Simulation summary

Task: estimate the r2SCAN+D3(BJ) result for trigonal TaBrCl (space group P3m1) (remark: doubtful: the cells may be in different spin or electronic states, so their differences needn't come from the stated change).
Answer: unit cell dimension a 3.201 Å and c-axis length 7.000 Å

Task: estimate the r2SCAN+SOC result for tetragonal RuIrNi₂Si₈ (space group P4/mmm).
Answer: density of states within about 0.4 eV of the Fermi energy 0.268 states/eV per atom

Task: estimate the r2SCAN+rVV10 result for hexagonal Ca₃NP (space group P6₃/mmc).
Answer: volume per atom 20.9 Å^3/atom
Experimentally, Ca3NP (Pm-3m) has a volume of 21.16 Å³/atom (diffraction).

Task: estimate the DFT (r2SCAN) result for V2CrMoPt8 (space group Fmmm) (remark: not the ground state; doubtful).
Answer: theoretical bandgap 0.00 eV

Task: estimate the HLE17 result for monoclinic ScAlTa₂O₈ (space group P2/m).
Answer: theoretical Eg (direct) 2.482 eV

Q: What does SevenNet-l3i5 (machine-learned potential) give for CuAlSnS4 (space group I-4)?
A: The volume per atom is 22.5 Å^3/atom.

Task: estimate the DFT (r2SCAN) result for rhombohedral BeCdZn₂Se₄ (space group R3m) (cell parameters taken from BeCdZn₂S₄).
Answer: mean distance to the closest neighbouring atom 2.283 Å and average Se-site bond length (4 nearest neighbors) 2.343 Å

Q: What does r2SCAN+D3(BJ) give for Ge2SSe3 (space group Pmn21)?
A: The heat of formation is -0.21 eV atom⁻¹.

Task: estimate the DFT (PBEsol) result for tetragonal HfGeO₄ (space group I4₁/amd) (remark: without LO-TO splitting).
Answer: ω_max(Γ) 897 cm-1

Task: estimate the DFT (PBEsol) result for Mg2Cd3S4Se (space group Imm2) (+1.5% biaxial strain in the (001) plane, other dimensions held).
Answer: theoretical Eg (direct) 1.511 eV

Task: estimate the r2SCAN+SOC result for cubic Ge₃P₄ (space group Fd3̄m).
Answer: theoretical bandgap 0.00 eV

Q: What does DFT (PBEsol) give for tetragonal Sc₂NiAl (space group P4/mmm)?
A: The heat of formation is -0.49 eV atom⁻¹.

Q: What does DFT (r2SCAN) give for hexagonal MoRu₂Ni (space group P6̄m2) (at 3 GPa)?
A: The unit cell dimension a is 2.708 Å, the c-axis length is 8.365 Å, the crystallographic density Dx is 11.15 g/cc, the mean distance to the closest neighbouring atom is 2.579 Å, the shortest center-to-vertex distance in the Ru coordination polyhedron is 2.546 Å and the maximum distance from Ru to its first-shell neighbors is 2.708 Å.

Q: What does LDA (VWN) give for cubic FeGaSi (space group F4̄3m) (cell parameters taken from FeGaGe)?
A: The total magnetic moment per atom is 0.00 Bohr magnetons per atom.

Q: What does hybrid DFT (HSE06) give for altaite (PbTe) (ε_[110] = +2.25%, uniaxial)?
A: The theoretical Eg (direct) is 1.192 eV.
In experiments on unstrained PbTe (rocksalt, Fm-3m), the smallest direct gap is 0.32 eV (300 K).

Task: estimate the WC result for PdCu4Bi (space group F-43m) (on the lattice of PdCu4Sb).
Answer: density of states within about 0.2 eV of the Fermi energy 0.382 states/eV per atom